Calculated properties

1. tetragonal LaAu4ZnIn (I-4m2, No. 119), using the SrAu4ZnIn cell parameters: PBEsol basal-plane resistivity due to electron-phonon scattering at 300 K 23.77 μΩ-cm, ρ_ph(300 K) along c 28.56 μΩ-cm, EPC constant λ 0.487, electron mean free path (EMFP) at 300 K 6.464 nm
2. rhombohedral CaIrGe2 (R-3m, No. 166): MACE-MPA-0 (machine-learned potential) ΔH_f -0.54 eV per atom
3. tetragonal TaMo4 (I4/m, No. 87), +1.2% (001) biaxial strain: CHGNet 0.3.0 (machine-learned potential) cell volume per atom 16.4 Å³ per atom
4. orthorhombic V5Ag (Cmmm, No. 65): LDA calculated bandgap 0.00 eV
5. L11 CuNi: HISS calculated bandgap 0.00 eV
6. MgHgZn2S4 (R3m), +2.4% biaxial strain in the (0001) plane, other dimensions held: PBEsol calculated bandgap 0.82 eV
7. monoclinic Al2BNP2 (Cm, No. 8): vdW-DF2 cell volume per atom 14.7 Å³ per atom
8. Nb2O5 (C2/m), +1.6% uniaxial strain along [100]: PBEsol (remark: without LO-TO splitting) highest Γ-point phonon frequency 948 cm-1; vs lab value: unstrained Nb2O5 (N, C2/m): highest zone-centre phonon = 995 cm⁻¹ (298 K)
9. trigonal RbPtO6I (P312, No. 149), +1.6% (11-20) biaxial strain, out-of-plane dimension fixed: PBEsol calculated lowest direct band-gap energy E_dir 1.977 eV
10. wurtz-stannite Ag2CdSiS4, -0.8% (010) biaxial strain: B1WC calculated lowest direct band-gap energy E_dir 2.144 eV; vs lab value: unstrained Ag2CdSiS4 (Pmn21): band gap = 2.56 eV (powder, diffuse reflectance)
11. trigonal GaBNP (P3m1, No. 156): AM05 density of states within about 0.2 eV of the Fermi energy 0.113 states/eV per atom
12. tetragonal Rb2NbF4 (I4/mmm, No. 139), using the Cs2NbF4 cell parameters: r²SCAN-L density of states within about 0.2 eV of the Fermi energy 0.941 states/eV per atom
13. Ga5N2P3 (R3m): r2SCAN ΔH_f -0.32 eV per atom
14. Mn2GeTe4 (I-42m): GW (G₀W₀@r²SCAN) calculated lowest direct band-gap energy E_dir 1.327 eV
15. Zn5Se3STe (Cm): r2SCAN a 20.95 Å, lattice parameter b 4.035 Å, unit-cell edge length c 5.686 Å, mass per unit volume 5.192 g cm⁻³, average distance from each atom to its closest neighbor 2.426 Å, angle β between the conventional lattice vectors a and c 105.7 degrees
16. orthorhombic ordered SrAuAs0.75P0.25 (Imm2, No. 44), -0.5% (001) biaxial strain: r2SCAN strain-induced change in total energy 0.288 meV atom⁻¹, average in-plane normal stress (+ tensile, − compressive) -0.358 GPa